{"compound": "In4Ga3AlSb8", "space_group": "P-4m2", "method": "sX-LDA", "theoretical smallest direct gap [eV]": 0.146}
{"compound": "cubic diamond (carbon)", "system": "+1.2% uniaxial strain parallel to [111]", "method": "DD-r2SCANH", "theoretical smallest direct gap [eV]": 6.923, "measured": "unstrained C (diamond, Fd-3m): smallest direct gap 7.3 eV"}
{"compound": "tetragonal germanous oxide", "space_group": "#87", "method": "r2SCAN0", "theoretical smallest direct gap [eV]": 3.439}
{"compound": "monoclinic hafnium(IV) oxide", "method": "HISS+SOC", "theoretical smallest direct gap [eV]": 6.598, "measured": "smallest direct gap 5.61 eV (monoclinic, powder, 300 K, diffuse reflectance)"}